Task: estimate the DFT (LDA) result for the neutral copper interstitial in ordered W₀.₅Mo₀.₅Se₂ (space group P6̄m2) (24-atom host supercell).
Answer: calculated largest eigenvalue gap in the neighborhood of the Fermi level 0.504 eV and calculated gap between the highest occupied and lowest unoccupied levels 0.000 eV
In experiments on W0.5Mo0.5Se2 (monolayer, P63/mmc), the optical gap is 1.63 eV (monolayer, 12 K, photoluminescence).

Task: estimate the DFT (LDA) result for an arsenic-for-tellurium substitution (next to 1 Bi and 2 Sb) in a sheet of ordered BiSbSe₀.₅Te₂.₅ (dopant: As, 20%).
Answer: calculated largest eigenvalue gap in the neighborhood of the Fermi level 0.732 eV and calculated gap between the highest occupied and lowest unoccupied levels 0.000 eV

Task: estimate the DFT (r2SCAN) result for In2GaAl2Sb5 (space group Imm2).
Answer: calculated largest eigenvalue gap in the neighborhood of the Fermi level 0.698 eV and calculated gap between the highest occupied and lowest unoccupied levels 0.698 eV

Task: estimate the WC result for ZrSiC₂ (space group R3m).
Answer: calculated largest eigenvalue gap in the neighborhood of the Fermi level 1.088 eV and calculated gap between the highest occupied and lowest unoccupied levels 1.088 eV

Task: estimate the HSE06@PBE result for a neutral H interstitial in W3MoO12 (space group Pmm2) (32-atom cell) (remark: doubtful: the cells may differ in a second way, such as a distortion that only some of them made, so their differences needn't come from the stated change).
Answer: calculated largest eigenvalue gap in the neighborhood of the Fermi level 1.689 eV and calculated gap between the highest occupied and lowest unoccupied levels 1.689 eV

Q: What does PW91 give for a bismuth-for-tin substitution in ordered Sn₀.₂₅Ge₀.₂₅Si₀.₅O₂ (space group Pmmm) (1-in-4 replacement) (remark: doubtful: the moment doesn't fit the electron count, so bands are partly filled on this k-mesh)?
A: The calculated largest eigenvalue gap in the neighborhood of the Fermi level is 0.885 eV and the calculated gap between the highest occupied and lowest unoccupied levels is 0.000 eV.

Q: What does PBE+D3(BJ)-ATM give for a zirconium-for-hafnium substitution in 1T-HfS₂ (1-in-9 replacement)?
A: The calculated largest eigenvalue gap in the neighborhood of the Fermi level is 0.864 eV and the calculated gap between the highest occupied and lowest unoccupied levels is 0.864 eV.
Experiment gives undoped HfS2 (P-3m1) a band gap of 1.96 eV.

Q: What does HSE06@PBE give for ordered Si₂.₂₅Ge₀.₇₅N₄ (space group P1)?
A: The calculated largest eigenvalue gap in the neighborhood of the Fermi level is 5.468 eV and the calculated gap between the highest occupied and lowest unoccupied levels is 5.468 eV.

Task: estimate the r²SCANh result for a neutral S vacancy (site 3 of 3) in Na2Cu4S3 (space group C2/m) (36-atom cell).
Answer: calculated largest eigenvalue gap in the neighborhood of the Fermi level 1.157 eV and calculated gap between the highest occupied and lowest unoccupied levels 1.157 eV

Q: What does HSE06+D3(BJ) give for a neutral vacancy on the aluminum sublattice in ScAlO₃ (space group R3c) (40-atom host supercell)?
A: The calculated largest eigenvalue gap in the neighborhood of the Fermi level is 4.963 eV, the calculated gap between the highest occupied and lowest unoccupied levels is 0.869 eV, the total magnetic moment per cell is 3 μ_B and the largest atomic spin magnetic moment is 0.539 μ_B.

Task: estimate the PBE0@PBE result for paraelectric SbSI.
Answer: calculated largest eigenvalue gap in the neighborhood of the Fermi level 2.952 eV and calculated gap between the highest occupied and lowest unoccupied levels 2.952 eV
As measured, it has an optical gap of 1.95 eV (paraelectric, 300 K, optical absorption edge).

Task: estimate the hybrid DFT (HSE06) result for a neutral bismuth-on-tellurium antisite (6-fold site) in a sheet of Bi₂Te₃ (35-atom host supercell).
Answer: calculated largest eigenvalue gap in the neighborhood of the Fermi level 0.727 eV, calculated gap between the highest occupied and lowest unoccupied levels 0.288 eV and largest atomic spin magnetic moment 0.237 μ_B

Task: estimate the hybrid DFT (HSE06) result for AuAlC₂N₄ (space group C2/m).
Answer: calculated largest eigenvalue gap in the neighborhood of the Fermi level 3.284 eV and calculated gap between the highest occupied and lowest unoccupied levels 3.284 eV

Task: estimate the hybrid DFT (HSE06) result for a neutral Al vacancy (site 4 of 4) in GaAl2N3 (space group P3m1) (48-atom cell).
Answer: calculated largest eigenvalue gap in the neighborhood of the Fermi level 1.566 eV, calculated gap between the highest occupied and lowest unoccupied levels 0.926 eV, total magnetic moment per cell 3 μ_B and largest atomic spin magnetic moment 0.533 μ_B
As measured, GaAl2N3 (alloy, P63mc) has a band gap of 4.87 eV (film, optical transmittance and reflectance).

Q: What does SCAN give for Cu substituting for Co in CoCO3 (space group R-3c) (1 in 8) (remark: doubtful: the moment doesn't fit the electron count, so bands are partly filled on this k-mesh)?
A: The calculated largest eigenvalue gap in the neighborhood of the Fermi level is 1.500 eV and the calculated gap between the highest occupied and lowest unoccupied levels is 0.000 eV.

Task: estimate the B3LYP result for the neutral copper interstitial in ordered Hf₀.₅Zr₀.₅Se₂ (space group P3̄m1) (24-atom host supercell).
Answer: calculated largest eigenvalue gap in the neighborhood of the Fermi level 0.588 eV and calculated gap between the highest occupied and lowest unoccupied levels 0.000 eV

Q: What does r²SCAN+rVV10 give for TiSnS4 (space group P-3m1)?
A: The calculated largest eigenvalue gap in the neighborhood of the Fermi level is 0.499 eV and the calculated gap between the highest occupied and lowest unoccupied levels is 0.499 eV.

Task: estimate the PBE+D3(BJ) result for the neutral copper interstitial in B3 AlAs (54-atom host supercell).
Answer: calculated largest eigenvalue gap in the neighborhood of the Fermi level 1.123 eV and calculated gap between the highest occupied and lowest unoccupied levels 0.000 eV
When undoped AlAs (F-43m) is measured, the band gap is 2.16 eV.

Q: What does DFT-PBEsol give for a nitrogen-for-oxygen substitution in cubic BaZrO₃ (space group Pm3̄m) (dopant: N, 8.33%) (remark: doubtful: the cells may be in different spin or electronic states, so their differences needn't come from the stated change)?
A: The calculated largest eigenvalue gap in the neighborhood of the Fermi level is 2.383 eV.
Experimentally, undoped BaZrO3 (cubic perovskite, Pm-3m) has a band gap of 5.3 eV.

Task: estimate the HSE03 result for rock salt MgS.
Answer: calculated largest eigenvalue gap in the neighborhood of the Fermi level 3.541 eV and calculated gap between the highest occupied and lowest unoccupied levels 3.541 eV

Task: estimate the PBEsol0 result for an antimony-for-germanium substitution (site 1 of 2) in ordered Ge₁.₅Si₁.₅N₄ (space group C2) (1-in-6 replacement) (remark: doubtful: the moment doesn't fit the electron count, so bands are partly filled on this k-mesh).
Answer: calculated largest eigenvalue gap in the neighborhood of the Fermi level 1.812 eV, calculated gap between the highest occupied and lowest unoccupied levels 0.000 eV, total magnetic moment per cell 0.750 μ_B and largest atomic spin magnetic moment 0.144 μ_B

Q: What does vdW-DF-cx give for an indium-for-silicon substitution in ordered Sn₀.₅Si₀.₅O₂ (space group Cmmm) (1-in-4 replacement)?
A: The calculated largest eigenvalue gap in the neighborhood of the Fermi level is 1.537 eV and the calculated gap between the highest occupied and lowest unoccupied levels is 0.000 eV.

Q: What does DFT-PBEsol give for the neutral boron self-interstitial in cristobalite-type BPO₄ (30-atom host supercell)?
A: The calculated largest eigenvalue gap in the neighborhood of the Fermi level is 2.553 eV and the calculated gap between the highest occupied and lowest unoccupied levels is 0.639 eV.

Q: What does DFT-PBEsol give for an antimony-for-silicon substitution (site 1 of 3) in 6H-SiC (space group P6₃mc) (dopant: Sb, 16.7%)?
A: The calculated largest eigenvalue gap in the neighborhood of the Fermi level is 0.454 eV and the calculated gap between the highest occupied and lowest unoccupied levels is 0.449 eV.
When undoped SiC (6H, P63mc) is measured, the band gap is 3.0 eV (300 K, indirect).